| compound | space group | case | method | remark | result | measured |
|---|---|---|---|---|---|---|
| Y2ScInN4 | I-4m2 | - | GW (G0W0 from PBEsol) | - | calculated smallest direct gap 1.667 eV | - |
| InGaPAs | R3m | -1.2% biaxial strain in the (0001) plane | LDA | without LO-TO splitting | top optical phonon 326 cm-1 | - |
| rhombohedral Sb | R-3m | - | LDA | without LO-TO splitting | top optical phonon 146 cm-1 | highest zone-centre phonon 150.1 cm⁻¹ (rhombohedral beta-antimony, Raman microscopy) |
| orthorhombic trilithium tantalate (Li3TaO4) | Pmn21 | - | PBEsol | - | density 4.962 g/cm³; mean distance to the nearest neighbour 1.896 Å; lattice constant a 6.568 Å; lattice constant b 5.659 Å; mean distance from the Ta site to its 4 nearest neighbours 1.864 Å | - |
| B2 HfRu | - | - | PW91 | - | elastic constant C44 76.95 GPa; Poisson's ratio (Hill average) 0.293; longitudinal speed of sound in a polycrystal 4.900 km/s; transverse speed of sound in a polycrystal 2.652 km/s; elastic Debye temperature 342.2 K | - |
| simple cubic Bi | Pm-3m | - | PBE | - | density of states within about 0.2 eV of the Fermi level 0.576 states/eV per atom; mean Fermi velocity 16.36 10⁵ m/s; shear modulus (Hill average) 17.13 GPa; Young's modulus (Hill average) 45.79 GPa; elastic constant C11 121.0 GPa; elastic constant C12 9.56 GPa | Bi (R-3m): Young's modulus 31.7 GPa (298 K); Bi (rhombohedral, R-3m): shear modulus 12.4 GPa |
| periclase (magnesium monoxide) | - | (111) biaxial strain, ε = +1.5% | PBEsol | - | energy relative to the unstrained cell 4.716 meV/atom; mean in-plane stress, positive in tension 5.589 GPa | - |
| Na2PdC2 | P-3m1 | - | rSCAN | - | mean electron mass 0.23 m_e | - |
| tetragonal KAlTe2 | I4/mcm | (001) biaxial strain, ε = -1% | PBEsol | - | static permittivity 9.8 | - |
| rhombohedral CdInAlO4 | R3m | +2% [11-20] uniaxial strain | PBEsol | - | energy relative to the unstrained cell 1.843 meV/atom; uniaxial stress, positive in tension 2.498 GPa | - |
| hexagonal indium(II) sulfide (InS) | P-6m2 | - | LDA | - | calculated smallest direct gap 0.489 eV | InS (Pnnm): smallest direct gap 2.44 eV (single crystal, 300 K, optical measurements) |
| tetragonal lead(II) titanate | - | +1.5% [110] uniaxial strain | PBE | - | lattice constant a 3.872 Å; lattice constant c 4.678 Å; density 7.174 g/cm³; mean distance to the nearest neighbour 1.996 Å; shortest distance from Ti to its first shell of neighbours 1.745 Å; longest distance from Ti to its first shell of neighbours 1.745 Å | unstrained PbTiO3 (P4mm): density 7.9 g/cm³ (single crystal); unstrained PbTiO3 (P4mm): a = 3.9, c = 4.151 Å (diffraction) |
| tetragonal Cu2FeF6 | P42/mnm | - | r2SCAN | - | calculated gap between filled and empty bands at the mesh's k-points, which can be wider than the band gap (0 if under 0.1 eV) 0.00 eV | - |
| Heusler TiCo2Sn | Fm-3m | - | PBEsol | - | net moment 0.50 μB/atom | saturation moment per atom 0.5 μB (L2_1 Heusler) |
| orthorhombic KNa5S6 | Amm2 | - | HSE06@PBE | - | calculated band gap 1.85 eV | - |
| Y4ZnN4O | P-43m | - | PBEsol | - | energy of formation -1.24 eV/atom | - |
| tetragonal CoCu2Al3 | P4/mmm | - | EAM (force field) | doubtful: it relaxed to a cell whose proportions differ from the given one's by over 8%; without LO-TO splitting | top optical phonon 286 cm-1 | - |
| hexagonal MnCoP | P-62m | - | PBEsol | doubtful | spin polarisation near the Fermi level -20.90 % | - |
| monoclinic ordered GaP0.5As0.5 | Pm | - | PBE0 | - | calculated smallest direct gap 2.631 eV | GaP0.5As0.5 (alloy, F-43m): smallest direct gap 2.04 eV (polycrystal, 1e+17 carriers per cm³, 300 K, electroreflectance) |
| hexagonal TiNbAlC | P-6m2 | (0001) biaxial strain, ε = -0.8% | rev-vdW-DF2 | - | volume 14.0 Å³/atom | - |
| NbMoCSi | R3m | - | SevenNet-l3i5 (machine-learned potential) | - | energy of formation -0.38 eV/atom | - |
| cubic Ta4FeTe4Se4 | F-43m | - | MACE-MPA-0 (machine-learned potential) | not the ground state | lowest optical phonon at the zone centre (negative if imaginary) 56.13 cm⁻¹ | - |
| orthorhombic zirconium ruthenium phosphide (ZrRuP) | Pnma | - | PBE | - | density of states within about 0.4 eV of the Fermi level 0.553 states/eV per atom | - |
| tetragonal Sr2NbTiO6 | P4/mmm | +1.6% strain along [001], no Poisson relaxation | PBE | - | density of states within about 0.2 eV of the Fermi level 0.208 states/eV per atom; energy relative to the unstrained cell 2.892 meV/atom; uniaxial stress, positive in tension 4.731 GPa | - |
| CaPd2Cd | Fm-3m | - | PBEsol | - | density of states within about 0.2 eV of the Fermi level 0.446 states/eV per atom; mean Fermi velocity 6.879 10⁵ m/s; elastic constant C11 86.76 GPa; elastic constant C12 95.99 GPa; elastic constant C44 49.37 GPa | - |
| aluminium nitride (AlN) | - | sheet | HSE06 | - | calculated band gap 4.03 eV | - |
| zircon-type LuVO4 | I41/amd | +1.5% uniaxial strain along [001] | r2SCAN | - | lowest optical phonon at the zone centre (negative if imaginary) 100.4 cm⁻¹ | - |
| tetragonal Sr2SnHfO6 | P4/mmm | - | PBEsol | - | volume 13.6 Å³/atom | - |
| monoclinic InGaAlN3 | Cc | - | MACE-MPA-0 (machine-learned potential) | - | shear modulus (Hill average) 86.24 GPa; Young's modulus (Hill average) 219.8 GPa; highest zone-centre vibration of the computed cell 682.5 cm⁻¹; energy relative to the Cm order with 71% unlike pairs 0.388 meV/atom; Poisson's ratio (Hill average) 0.274; Vickers hardness (empirical estimate) 13.02 GPa | - |
| trigonal Sn3S5Se | P3m1 | (0001) biaxial strain, ε = -0.75% | PBE+D3(BJ) | - | hole mass (harmonic mean over directions) 0.514 m_e; energy relative to the unstrained cell 1.202 meV/atom; mean in-plane stress, positive in tension -1.092 GPa | - |
| orthorhombic ordered Mg0.5Zn0.25Hg0.25S0.25Te0.75 | Pmm2 | (001) biaxial strain, ε = -0.5% | PBEsol | - | calculated smallest direct gap 0.593 eV | - |
| hexagonal iron monogermanide | - | FM | LDA | - | net moment 0.66 μB/atom | FeGe (cubic B20, P213): saturation moment per atom 0.5 μB |